First-principles data

At the DFT (r2SCAN) level, magnesium at the ruthenium position (Mg_Ru) in orthorhombic RuAl6 in Cmcm, orthorhombic (substituted fraction x = 1/4) shows a unit cell dimension a of 7.562 Å, a cell parameter along the b axis of 6.718 Å, a lattice constant c of 8.857 Å, an average distance from the impurity site to the 10 nearest atoms of 2.765 Å and a relative change in volume per atom of 3.546 %. According to DFT (r2SCAN), L21 VNi2Al has a unit cell dimension a of 5.748 Å, a calculated density of 6.830 g/cm³, an average nearest-neighbor distance of 2.489 Å and a minimum atomic pair distance r_min of 2.489 Å. Experiment gives it a = 5.803 Å (experimental value quoted from da Rocha et al.). At the DFT (r2SCAN) level, sulfur at the phosphorus position (S_P) (next to 3 B) in rhombohedral InBP2 in R3m, rhombohedral (25% S substitution) shows a unit cell dimension a of 3.869 Å, a lattice constant c of 36.46 Å and a relative change in volume per atom of 7.886 %. At the DFT (r2SCAN) level, IrWO5 in Amm2 shows a unit cell dimension a of 3.762 Å, a cell parameter along the b axis of 3.920 Å and a lattice constant c of 12.34 Å. At the DFT (r2SCAN) level, monoclinic Ge7S2Te5 in Cm, monoclinic shows a unit cell dimension a of 7.767 Å, a cell parameter along the b axis of 4.088 Å and a lattice constant c of 23.44 Å. At the DFT-PBEsol level, orthorhombic Ti5MnIr6 in Immm, orthorhombic shows a unit cell dimension a of 4.077 Å, a cell parameter along the b axis of 6.950 Å and a lattice constant c of 12.11 Å. According to DFT-PBEsol, vanadium at the chromium position in cubic CrCu7 in Fm-3m, cubic (substituted fraction x = 1/4) has a unit cell dimension a of 7.216 Å, an average distance from the impurity site to the 12 nearest atoms of 2.550 Å and a relative change in volume per atom of 0.148 %. At the DFT (r2SCAN) level, selenium at the oxygen position (Se_O) (next to 1 Ag and 3 Ga) in trigonal ordered AgIn0.5Ga0.5O2 in P-3m1, trigonal (substituted fraction x = 1/16) shows a unit cell dimension a of 3.181 Å, a lattice constant c of 12.83 Å, an average distance from the impurity site to the 4 nearest atoms of 2.374 Å and a relative change in volume per atom of 4.984 %. According to DFT (r2SCAN), oxygen at the nitrogen position (O_N) (next to 3 Ta and 3 Ti) in trigonal Ti3TaAl2N2 in P3m1, trigonal (substituted fraction x = 1/8) has a unit cell dimension a of 2.969 Å, a lattice constant c of 13.85 Å, an average distance from the impurity site to the 6 nearest atoms of 2.172 Å and a relative change in volume per atom of -0.210 %. According to DFT (r2SCAN), orthorhombic Ba2HgSb2 in Cmc21, orthorhombic has a unit cell dimension a of 4.922 Å, a cell parameter along the b axis of 18.39 Å and a lattice constant c of 8.475 Å. At the DFT (r2SCAN) level, gallium at the cadmium position (Ga_Cd) in orthorhombic ordered Mg0.75Cd0.25O in Pmn21, orthorhombic (substituted fraction x = 1/4) shows a unit cell dimension a of 6.668 Å, a cell parameter along the b axis of 5.771 Å, a lattice constant c of 5.261 Å, an average distance from the impurity site to the 4 nearest atoms of 1.902 Å and a relative change in volume per atom of -1.163 %. At the DFT (r2SCAN) level, lead at the indium position (Pb_In) in rhombohedral Ba3InO in R-3m, rhombohedral (substituted fraction x = 1/7) shows a unit cell dimension a of 7.780 Å, a lattice constant c of 9.536 Å, an average distance from the impurity site to the 12 nearest atoms of 3.880 Å and a relative change in volume per atom of -0.065 %.